Sr<sub>2</sub>Fe<sub>2</sub>OSe<sub>2</sub>F<sub>2</sub> in I4/mmm, #139 (under 8 GPa pressure) was studied in r²SCAN, where its length of lattice vector a equals 4.012 Å, its c equals 17.57 Å, its crystal density equals 5.859 g/cc, its mean distance to the closest neighbouring atom equals 2.334 Å, its shortest Sr–neighbor distance in the first coordination shell equals 2.422 Å and its maximum first-shell bond length around strontium equals 2.422 Å. Within PET-OMat-S (machine-learned potential), MgY<sub>4</sub>Ga<sub>3</sub> in P4/mmm, #123 (remark: without LO-TO splitting) is found to have a maximum zone-center phonon frequency (no LO-TO splitting) of 242 cm⁻¹. V<sub>5</sub>Ga in Cmmm, #65 was studied in r²SCAN, where its E<sub>f</sub> equals -0.15 eV per atom. Within WC, AgCo<sub>2</sub>Al<sub>3</sub> in P4/mmm, #123 is found to have an average DOS within approximately ±0.2 eV of the Fermi level of 0.530 states/eV per atom. ordered MgS<sub>0.5</sub>Se<sub>0.5</sub> in P3m1, #156 was studied in r²SCAN, where its volume per atom equals 24.3 Å3/atom. K<sub>2</sub>V<sub>2</sub>Br<sub>5</sub>Cl in Amm2, #38 was studied in LDA (remark: not the ground state), where its total magnetic moment per atom equals 0.60 μB per atom. Within LDA, Y<sub>2</sub>S<sub>2</sub>Se in Immm, #71 (at the lattice parameters of Sc<sub>2</sub>S<sub>2</sub>Se) is found to have a calculated energy band gap of 0.61 eV. Hf<sub>2</sub>CuNi<sub>3</sub>Al<sub>2</sub> in P-4m2, #115 was studied in GGA-PBEsol, where its softest optical mode frequency at q = 0 (negative if unstable) equals 65.87 cm⁻¹, its ab-plane electron-phonon resistivity at 300 K equals 37.73 micro-ohm cm, its ρ<sub>c</sub> (phonon-limited, 300 K) equals 37.36 micro-ohm cm, its e-ph coupling constant equals 0.590 and its electron MFP at 300 K equals 3.424 nm. Within AM05, magnesium aluminium oxide spinel in Fd-3m, #227 (uniaxial strain ∥ [110]: +0.8%) is found to have a calculated energy band gap of 5.28 eV. Measurements on VZn3 (Pm-3m) find a volume of 14.24 Å³/atom (diffraction). Within r²SCAN, VZn<sub>3</sub> in P6<sub>3</sub>/mmc, #194 is found to have a volume per atom of 13.8 Å3/atom. MgCdSi<sub>2</sub>P<sub>4</sub> in I-4, #82 (biaxial ε<sub>∥</sub> = -1.2%, (001) plane) was studied in LDA, where its calculated energy band gap equals 1.44 eV. Within HSE, YAgS<sub>2</sub> in P-3m1, #164 is found to have a calculated minimum direct band gap of 2.697 eV, a hole eff. mass (directional harmonic avg.) of 0.422 m₀, a second-order elastic constant C<sub>11</sub> of 117.2 GPa, a second-order elastic constant C<sub>12</sub> of 45.80 GPa, a second-order elastic constant C<sub>13</sub> of 33.63 GPa and a second-order elastic constant C<sub>33</sub> of 109.6 GPa.